DFT results

Al₂Te₅ (Cc, No. 9), at the lattice parameters of In₂Te₅
functional: rVV10
remark: without LO-TO splitting
top zone-centre optical mode: 348 cm^-1

In3GaSe3S (Cm), at 2 GPa
functional: rVV10
remark: without LO-TO splitting
top zone-centre optical mode: 275 cm^-1

In₂SbS (P4/mmm, No. 123)
functional: DFT (r2SCAN)
remark: without LO-TO splitting
top zone-centre optical mode: 185 cm^-1

TaSe2 (R-3m), -0.75% uniaxial strain along [11-20]
functional: r²SCAN+D3(BJ)
remark: without LO-TO splitting
top zone-centre optical mode: 270 cm^-1

CaAlNO (Pmc2₁, No. 26)
functional: DFT (PBEsol)
remark: without LO-TO splitting
top zone-centre optical mode: 713 cm^-1

barium monoxide (BaO) (F-43m, No. 216)
functional: DFT (PBEsol)
remark: without LO-TO splitting
top zone-centre optical mode: 270 cm^-1
lab value: BaO (Fm-3m): highest zone-centre phonon = 146 cm⁻¹ (infrared TO mode)

Hf₄CN₃ (P4/mmm, No. 123)
functional: MACE-MPA-0 (machine-learned potential)
remark: without LO-TO splitting
top zone-centre optical mode: 517 cm^-1

anatase-type TaNO, under biaxial strain of +1.5% in the (001) plane
functional: DFT (r2SCAN)
remark: without LO-TO splitting
top zone-centre optical mode: 794 cm^-1
lab value: unstrained TaNO (P21/c): highest zone-centre phonon = 835 cm⁻¹ (powder, Raman at ambient conditions)

Rb₅AuI₄ (I4/mmm, No. 139)
functional: DFT-LDA
remark: without LO-TO splitting
top zone-centre optical mode: 104 cm^-1

Hf₃TiBi₂P₂ (P3m1, No. 156)
functional: DFT (r2SCAN)
remark: without LO-TO splitting
top zone-centre optical mode: 377 cm^-1

Nb₅Mo (Cmmm, No. 65)
functional: hybrid DFT (HSE06)
remark: without LO-TO splitting
top zone-centre optical mode: 245 cm^-1

Mo₂IrSi₃ (P4/mmm, No. 123), under biaxial strain of +3% in the (110) plane
functional: DFT (r2SCAN)
remark: without LO-TO splitting
top zone-centre optical mode: 359 cm^-1